Calculated properties

Calculations on dolomite CaMgC₂O₆ [R3̄] with PBE+D3 yield a bulk modulus B of 94 GPa. Experimentally, CaMgC2O6 (R-3) has a bulk modulus of 94.8 GPa (Voigt-Reuss-Hill average of ultrasonic constants). Calculations on hexagonal Be [P6₃/mmc] with r2SCAN+D4 yield a bulk modulus B of 126 GPa. Experimentally, it has a bulk modulus of 115.1 GPa.